DFT results

PBEsol run on tetragonal Sc4BiTe3 (I4/mmm) finished: V/N = 24.8 Å3/atom
PET-OMat-S (machine-learned potential) run on anti-ThCr2Si2-type BiLa₂O₂, aluminum substituting for bismuth, 1 of 5 replaced finished: substitutional energy = 1.66 eV
r2SCAN run on trigonal Sc4Ga2CN (P-3m1), neutral H interstitial (H_{i}), 32-atom host supercell finished: density of states N(E) averaged over approximately EF ± 0.4 eV = 0.368 states/eV per atom
HSE03 run on CsCl-type ScAu, Hf-for-Sc substitution (Hf_{Sc}), site fraction 1/16 finished: density of states N(E) averaged over approximately EF ± 0.4 eV = 0.565 states/eV per atom
PBEsol run on Yb2Si2O7, (110) slab, roughly 11 angstroms thick (remark: 4f levels left out) finished: electron affinity = 2.58 eV
optB86b-vdW run on Fe5Ge3 (P63/mcm), In substituting for Ge, 1 in 12 finished: density of states N(E) averaged over approximately EF ± 0.4 eV = 0.786 states/eV per atom, spin polarization ratio near the Fermi energy = -45.42 %, highest spin moment of any atom = 2.606 Bohr magnetons
HSE06 run on tetragonal AgCuGa2Se4 (I-4) finished: elastic modulus C44 = 33.14 GPa, Poisson's ratio (Voigt–Reuss–Hill average) = 0.319, longitudinal wave speed cL in a polycrystal = 4.100 km/s, isotropic aggregate VS = 2.115 km/s, Debye temperature from elastic wave velocities = 245.8 K
optB88-vdW run on orthorhombic RuAl2 (Fddd), Zr-for-Al substitution (Zr_{Al}), site fraction 1/16 finished: calculated maximum gap around the Fermi energy = 0.261 eV, calculated E_LUMO − E_HOMO = 0.000 eV [experimental value: undoped RuAl2 (Fddd): band gap = 0.3 eV (polycrystal, 95% dense, Arrhenius fit of resistivity above 500 K)]
rev-vdW-DF2 run on tetragonal Pd12Sn3Bi (P4/mmm), neutral Bi antisite on the Sn site (Bi_{Sn}) (site 1 of 2), relative to the pure elements, supercell of 32 atoms (remark: doubtful: it includes the strain energy of another functional's geometry) finished: ΔEf = 1.29 eV
HSE06+D3(BJ) run on monoclinic Hf4NbS10 (C2/m), 2D form, 1L finished: density of states N(E) averaged over approximately EF ± 0.2 eV = 0.146 states/eV per atom
PBEsol run on orthorhombic AlBP2 (Pmn21), neutral Al vacancy defect (Vac_{Al}), 32-atom host supercell finished: net magnetic moment of the simulation cell (spin only) = 0.926 Bohr magnetons, highest spin moment of any atom = 0.194 Bohr magnetons
PBEsol run on Ni2SiO4 (Fd-3m), Cr substituting for Ni, 1 in 16 finished: calculated maximum gap around the Fermi energy = 0.732 eV, calculated E_LUMO − E_HOMO = 0.000 eV
DD-r2SCANH run on TiAuAl (F-43m), Hg substituting for Al, 1 in 8 (remark: doubtful: the k-mesh, or the interpolation on it, may be too coarse) finished: calculated maximum gap around the Fermi energy = 0.677 eV, net magnetic moment of the simulation cell (spin only) = 0.250 Bohr magnetons, highest spin moment of any atom = 0.062 Bohr magnetons
HSE06 run on red lead (Pb3O4), Cr-for-Pb substitution (Cr_{Pb}) (6-fold site), site fraction 1/12 (remark: doubtful) finished: calculated maximum gap around the Fermi energy = 1.578 eV [experimental value: undoped Pb3O4 (red lead, P42/mbc): band gap = 2.25 eV]
HSE06 run on orthorhombic ZrNb2Mo2 (Cmcm) finished: density of states N(E) averaged over approximately EF ± 0.2 eV = 0.947 states/eV per atom
PBEsol run on tetragonal Sr2AgGa (P4/mmm), neutral Ga vacancy defect (Vac_{Ga}), 32-atom host supercell finished: density of states N(E) averaged over approximately EF ± 0.4 eV = 0.687 states/eV per atom
MVS run on rhombohedral In4GaAsSb4 (R3m) finished: density of states N(E) averaged over approximately EF ± 0.4 eV = 0.010 states/eV per atom
optB88-vdW run on monoclinic In3Ga3P2Sb4 (Cm) finished: density of states N(E) averaged over approximately EF ± 0.4 eV = 0.120 states/eV per atom
HSEsol run on monoclinic Sb4STe5 (Cm), 2D form, 3-layer (remark: doubtful) finished: ionization potential = 4.51 eV
PET-MAD-S 1.6 (machine-learned potential) run on monoclinic Ga5N2P2Sb (Cm), neutral Ga antisite on the N site (Ga_{N}) (1-fold site), relative to the pure elements, supercell of 30 atoms (remark: doubtful: a label or description may not fit the structure that was computed) finished: ΔEf = 0.63 eV
PBEsol run on orthorhombic WTiO4 (Pmc21), (110)-oriented surface, 3.6 Å thick layer finished: electron affinity = 4.47 eV
r2SCAN run on tetragonal MoRh (P4/mmm), (110)-oriented surface, 9.6 Å thick layer finished: calculated bandgap = 0.00 eV [experimental value: bulk MoRh (phase not stated): band gap = 0 eV (a metal, no gap)]
HSE06 run on trigonal Cd2Hg3ZnSe6 (P3m1), neutral Se antisite on the Hg site (Se_{Hg}) (site 3 of 3), 36-atom host supercell finished: calculated maximum gap around the Fermi energy = 0.886 eV, calculated E_LUMO − E_HOMO = 0.886 eV
r2SCAN run on tetragonal Cu8Si (I4/mmm) finished: enthalpy of formation = -0.03 eV/atom
HSE06 run on tetragonal Ti3MoRu2 (P4/mmm), (101)-oriented surface, 11.6 Å thick layer finished: density of states N(E) averaged over approximately EF ± 0.2 eV = 0.420 states/eV per atom
HSE06 run on hexagonal NaLa2C3O9F (P-6m2) finished: calculated maximum gap around the Fermi energy = 6.016 eV, calculated E_LUMO − E_HOMO = 6.016 eV
HSE06 run on tetragonal Ti4AuZn (P4/mmm), (110)-oriented surface, 4.2 Å thick layer finished: calculated bandgap = 0.00 eV
AM05 run on monoclinic CdSnSiO5 (C2/c), In-for-Si substitution (In_{Si}), site fraction 1/4 finished: calculated maximum gap around the Fermi energy = 1.706 eV, calculated E_LUMO − E_HOMO = 0.197 eV
HSEsol run on Co2PtNi2 (C2/m), (001) surface, 12.1 Å film finished: calculated bandgap = 0.00 eV
LDA run on monoclinic Sn6SSe5 (C2/m), (010)-oriented surface, 6.3 Å thick layer (remark: doubtful: it includes the strain energy of another functional's geometry) finished: surface energy = 0.62 J/m²
HSE06 run on In7Sn5 (Pmm2) finished: enthalpy of formation = 0.07 eV/atom
HISS run on V3FeN (Cmcm) finished: calculated bandgap = 0.00 eV